Calculated properties

When ZrY2P3 in #139 ((001) biaxial strain, ε = -0.5%) is calculated with r2SCAN, the out-of-plane strain normal to (001) is 0.126 %.
When InNi in #194 is calculated with PBEsol+DMFT, the largest paramagnetic-state d-shell local moment at long times is 0.051 μB, the maximum short-time (τ = 0) d-shell moment is 0.966 μB and the effective mass enhancement is 1.248.
We ran PBEsol on CuZr2Hf in #123 (under biaxial strain of +1.6% in the (001) plane, other dimensions fixed) and found that its frequency of the lowest Γ-point optical mode (negative values denote imaginary frequencies) is 92.00 1/cm.
When Mg5CdS5Se in #156 is calculated with PBEsol, the K0 is 56 GPa.
When AlMn in #221 ((111) biaxial strain, ε = +2%) is calculated with r2SCAN (remark: without LO-TO splitting), the highest phonon wavenumber at q = 0 (without LO–TO splitting) is 312 1/cm.
When Ge2SeTe in I-42d is calculated with HSE06, the theoretical band-gap energy is 0.00 eV.
We ran r2SCAN on PdTl2Cl3Br in #38 (+1.6% uniaxial strain parallel to [001]) and found that its lattice constant a is 4.210 Å, its b-axis length is 10.42 Å, its c-axis lattice parameter is 10.22 Å, its theoretical density is 5.196 g/cc, its mean NN distance is 2.617 Å and its min. Cl–1NN distance is 2.318 Å.
We ran PBEsol on In8As7Sb in P-4m2 and found that its atomic volume is 29.0 Å3/atom.
When PbGe in #44 is calculated with PET-OMAD-S (machine-learned potential) (remark: metallic, and in good metals electrons carry most of the heat; the lattice part leaves out scattering by electrons, so may be too high), the directionally averaged lattice thermal conductivity κL at 300 K is 4.079 W/(m·K) and the mean κ_lat of the monoisotopic crystal at T = 300 K is 4.111 W/(m·K).
We ran GFN1-xTB (tight binding) on Ge5Si3 in #8 (under biaxial strain of +2% in the (010) plane, other dimensions fixed) and found that its elastic strain energy is 9.604 meV per atom and its mean in-plane stress (negative in compression) is 3.093 GPa.
We ran HSE06+D3(BJ) on ZrHf2Se2Te4 in #156 and found that its ΔHf is -1.17 eV/atom.
We ran r2SCAN on PbSn2Si in #187 (-3% uniaxial strain parallel to [0001]) and found that its lattice constant a is 4.513 Å, its c-axis lattice parameter is 14.49 Å, its theoretical density is 6.143 g/cc, its mean NN distance is 2.671 Å, its min. Si–1NN distance is 2.375 Å and its d_max from Si to its first coordination shell is 2.702 Å.
When tetragonal GeO2 ((110) biaxial strain, ε = -0.75%) is calculated with TPSSh, the theoretical band-gap energy is 3.23 eV. Experimentally, unstrained GeO2 (rutile, P42/mnm) has an optical gap of 5.35 eV (direct-allowed transition).
We ran PET-OMat-S (machine-learned potential) on In3SbTe2 in #71 (2 GPa) and found that its frequency of the lowest Γ-point optical mode (negative values denote imaginary frequencies) is 32.98 1/cm.
We ran r2SCAN on Ga5N4Sb in #44 (using the Ga5N4As cell parameters) and found that its density of states N(E) averaged over approximately EF ± 0.2 eV is 0.102 states/eV per atom.
When Bi2OS2 in #72 (applied [100]–[001] shear of +4.5%) is calculated with HSE06, the theoretical band-gap energy is 2.11 eV. Experimentally, unstrained Bi2OS2 (tetragonal layered, CeOBiS2 type, P4/nmm) has a band gap of 0.99 eV (powder, diffuse reflectance).